First-principles data

SevenNet-0 (machine-learned potential) run on Fe3PtSeTe3 (P3m1) finished: lowest optical phonon at the zone centre (negative if imaginary) = -28.16 cm⁻¹
DFT (PBE) run on O8Sn3Ti (Immm), uniaxial [100] strain of -1.5% finished: longest distance from Ti to its first shell of neighbours = 2.034 Å, mean transverse strain = 0.537 %
DFT-LDA run on AgCl2Na (R-3m) (remark: doubtful: it includes the strain energy of another functional's geometry) finished: energy relative to the P3m1 order = 1.966 meV/atom
PBE+U run on Sr2GdMn3O7 (Pmmm) finished: energy of formation = -2.64 eV per atom
optB88-vdW run on L12 TiPd3 (Pm-3m) finished: Poisson's ratio (Hill average) = 0.298, longitudinal speed of sound in a polycrystal = 5.465 km/s, transverse speed of sound in a polycrystal = 2.929 km/s, elastic Debye temperature = 394.2 K
DFT (PBE) run on CSi3 (Fmm2) finished: volume = 15.5 Å³ per atom
DFT (PBE) run on MnV2O6 (C2/m), at 8 GPa finished: density = 4.409 g/cm³, mean distance to the nearest neighbour = 1.764 Å, shortest distance from V to its first shell of neighbours = 1.707 Å, longest distance from V to its first shell of neighbours = 2.109 Å, change in volume = -22.50 %
SevenNet-l3i5 (machine-learned potential) run on Au2Al (P63/mmc) finished: volume = 17.1 Å³ per atom
HSE06 hybrid DFT run on SSeTi, 2D sheet finished: calculated band gap = 1.44 eV
DFT-LDA run on CdCl3Rb (P6_3mc) finished: calculated band gap = 3.17 eV
MACE-MPA-0 (machine-learned potential) run on AlIn5N6 (Pmm2) finished: volume = 15.1 Å³ per atom
r2SCAN meta-GGA run on ordered PbHf0.5Ti0.5O3 (P4/mmm), at a pressure of 3 GPa finished: lattice constant a = 4.033 Å, lattice constant c = 7.981 Å, density = 9.422 g/cm³, mean distance to the nearest neighbour = 2.133 Å, shortest distance from Ti to its first shell of neighbours = 1.905 Å, longest distance from Ti to its first shell of neighbours = 2.017 Å
DFT (PBEsol) run on HfNb3O8 (Pmmm), -0.8% isotropic strain within the (001) plane finished: volume = 11.7 Å³ per atom
PBE+U run on InO4SrV (Pnma) finished: energy of formation = -2.54 eV per atom
PET-MAD-S 1.6 (machine-learned potential) run on Sn3C2Ge (I-4m2) finished: elastic constant C44 = 53.55 GPa
r2SCAN meta-GGA run on AgSeTe2 (I4/mmm), uniaxial [001] strain of -1.5% finished: mean Fermi velocity = 7.881 10⁵ m/s, uniaxial stress, positive in tension = -1.039 GPa
MACE-MPA-0 (machine-learned potential) run on PbSSeSn (R3m) finished: elastic constant C44 = 27.40 GPa, Poisson's ratio (Hill average) = 0.313, longitudinal speed of sound in a polycrystal = 3.276 km/s, transverse speed of sound in a polycrystal = 1.709 km/s, elastic Debye temperature = 188.3 K
PET-OMat-S (machine-learned potential) run on CNSn2Ti4 (P-3m1) (remark: without LO-TO splitting) finished: top optical phonon = 613 cm⁻¹
DFT (PBEsol) run on rock-salt InN (remark: without LO-TO splitting) finished: top optical phonon = 277 cm⁻¹ [expt.: InN (F-43m): highest zone-centre phonon 457 cm⁻¹ (film, Raman scattering)]
HSE06 hybrid DFT run on GeSc2Sb2Te7 (P-3m1) (remark: doubtful: the gap is so narrow that the bands may be crossed or inverted) finished: calculated smallest direct gap = 0.797 eV
DFT (PBEsol) run on C4FeZn3 (Immm) finished: volume = 9.8 Å³ per atom
SCAN run on cubic BaZrO3 (Pm-3m), started as R3m (remark: doubtful: it includes the strain energy of another functional's geometry) finished: energy relative to the Pm-3m structure = 0.05 meV/atom
AM05 run on InLiSeTe (I2_12_12_1) finished: mean electron mass = 0.21 electron masses
DFT (PBE) run on In2O3 (Pnma) finished: calculated smallest direct gap = 0.451 eV [expt.: In2O3 (Ia-3): band gap 2.7 eV]
r2SCAN meta-GGA run on BaSrTi2O6 (Cm) finished: volume = 12.5 Å³ per atom
PET-MAD-S 1.6 (machine-learned potential) run on NbTe2, 2D sheet, +1.2% equibiaxial in-plane strain finished: energy relative to the unstrained cell = 2.284 meV/atom, mean in-plane stress, positive in tension = 0.770 N/m
DFT-LDA run on Co2InZr2 (P4/mbm) finished: calculated band gap = 0.00 eV
DFT (PBE) run on ordered AgAl0.5Ga0.5Se2 (I-4) (remark: doubtful) finished: mean electronic relative permittivity = 8.320
DFT (PBEsol) run on Cs4S4Se (P-43m) finished: static permittivity = 13.1
DFT (PBEsol) run on Ge4NiPtRu2 (Pm) finished: energy of formation = -0.35 eV per atom
EAM (force field) run on Al2Pb (P-3m1) (remark: without LO-TO splitting) finished: top optical phonon = 232 cm⁻¹
SevenNet-l3i5 (machine-learned potential) run on BiGaNi3Y (P-6m2) finished: energy of formation = -0.27 eV per atom